Computed values

## GaAl₂P₃ (11-20) (space group P3m1), 7.8 Å thick layer
PBE results
electron affinity (EA): 4.26 eV

## Pt3PdSi2 (space group Amm2)
PBEsol results
DOS near EF (about ±0.4 eV): 0.189 states/eV per atom

## NbW₂S₆ (space group Cm)
PBE results
DOS near EF (about ±0.2 eV): 0.327 states/eV per atom

## LuOF (lutetium oxide fluoride) (space group R-3m), (0001) surface, 6.2 Å thick layer
r2SCAN results
average nearest-neighbour interatomic distance: 2.246 Å
extent of the slab's atomic coordinates along the surface normal: 4.487 Å
min. internuclear distance: 2.229 Å

## CoNiGeSi (space group Pmc21), (010) surface, 17.5 Å film
SevenNet-0 (machine-learned potential) results
surface formation energy: 1.66 J m⁻²

## TiWAl₆ (space group P4/mmm), Sc replacing Ti, 1 out of 4
PBEsol results
DOS near EF (about ±0.4 eV): 0.370 states/eV per atom

## ordered Na₀.₅Li₀.₅NbO₃ (space group R3)
PBE+D3(BJ) results
average high-frequency dielectric constant: 5.289
mean long-wavelength refractive index: 2.300
birefringence Δn (ne − no): -0.058

## rock-salt ScN (space group Fm-3m), (110) surface, 6.4 Å film
PBE results
computed band gap: 0.99 eV
observed: bulk ScN (Fm-3m): band gap 0.9 eV

## TiW₂MoSe₄Te₃S (space group Pm)
LDA results
remark: doubtful: it includes the strain energy of another functional's geometry
ΔE_mix vs. Pm W₃MoSe₄Te₃S and Pm Ti₃MoSe₄Te₃S: 17.39 meV atom⁻¹

## HFeSe₂ (100) (space group Pnma), 6.0 Å thick layer
SevenNet-0 (machine-learned potential) results
surface formation energy: 0.17 J m⁻²

## alpha-trisilicon tetranitride, O replacing N (site 2 of 4), 1 out of 16
PBE results
substitution energy E_sub: 1.20 eV

## PtZnGa₂Al₂ (space group R3m)
SevenNet-l3i5 (machine-learned potential) results
bulk elastic modulus: 86 GPa

## Ni (nickel), thin (110)-oriented layer, ~7 Å thick
PBEsol results
magnetic moment per atom: 0.68 μB/atom

## ordered Mg₀.₅Zn₀.₅O (space group P3m1), N replacing O (next to 3 Mg and 1 Zn), 16.7% N-doped, under +0.8% (0001) epitaxial strain
PBE results
remark: doubtful
max. atomic spin moment ms: 0.439 μ_B

## WNbSe₃Te (space group P3m1), neutral W monovacancy, 24-atom simulation cell
rev-vdW-DF2 results
DOS near EF (about ±0.4 eV): 0.627 states/eV per atom

## M-YTaO4 (space group C2/c)
SevenNet-l3i5 (machine-learned potential) results
cell volume per atom: 12.6 Å³/atom
observed: YTaO4 (P2/c): volume 12.22 Å³/atom (diffraction)

## MnNiS₂ (10-10) (space group R-3m), 4.8 Å thick layer
PET-OMat-S (machine-learned potential) results
surface formation energy: 0.02 J m⁻²

## In₂GaP₃ (11-20) (space group P3m1), 10.1 Å thick layer
r2SCAN results
valence band maximum below the vacuum level: 5.45 eV

## ordered TiNCl₀.₅Br₀.₅ (space group R3m), S replacing Cl, 1 out of 4
LDA results
remark: doubtful: it includes the strain energy of another functional's geometry
substitution energy E_sub: 2.30 eV

## NbWSi₄ (space group Cmmm), neutral Nb monovacancy, 36-atom simulation cell
PBEsol results
DOS near EF (about ±0.4 eV): 0.295 states/eV per atom

## ordered In₀.₅Ga₀.₅AlO₃ (space group R3), neutral Al self-interstitial, 40-atom supercell, referenced to the pure elements
PBE results
formation energy E_f: 3.19 eV

## KSn₂AsBr₂ (11-20) (space group P-6m2), 8.3 Å thick layer
PBE results
electron affinity (EA): 3.50 eV

## LiYNCl (space group R3m)
PBE results
computed maximum gap around the Fermi energy: 3.485 eV
computed HOMO-LUMO energy gap ΔEHL: 3.485 eV

## Cu₂AgTeS₃Cl (space group Cm)
PBE+D3(BJ) results
ΔE_mix vs. R3m Cu₃TeS₃Cl and R3m Ag₃TeS₃Cl: -3.761 meV atom⁻¹

## ordered Mg₀.₅Zn₀.₅SiP₂ (space group P2₁)
PBE results
density: 2.754 g cm⁻³
average nearest-neighbour interatomic distance: 2.306 Å
unit-cell edge length a: 6.581 Å
unit-cell parameter b: 6.311 Å
c: 7.831 Å
cell angle beta (conventional cell): 90.09 °

## ScAlN2 (space group P4/mmm)
MS2 results
computed maximum gap around the Fermi energy: 1.058 eV
computed HOMO-LUMO energy gap ΔEHL: 1.058 eV

## ordered Sn₀.₅Ge₀.₅O₂ (100) (space group Cmmm), 6.5 Å thick layer
PBEsol results
computed minimum vertical band gap: 1.164 eV

## In3GaTe4 (space group I-42m), (100) surface, 8.2 Å film
LDA results
computed minimum vertical band gap: 0.507 eV

## CoNiSi4 (space group P4/mmm)
PBE results
unit-cell edge length a: 3.806 Å
c: 5.379 Å

## Ti2Br3Cl5 (space group P1)
PBE+D3(BJ) results
bulk elastic modulus: 13 GPa

## TiTaC₂ (11-20) (space group R-3m), 4.6 Å thick layer
PBEsol results
vacuum work function: 4.07 eV

## ScNbSi₂ (space group Pmn2₁)
PET-OMat-S+D3(BJ) (machine-learned potential) results
bulk elastic modulus: 145 GPa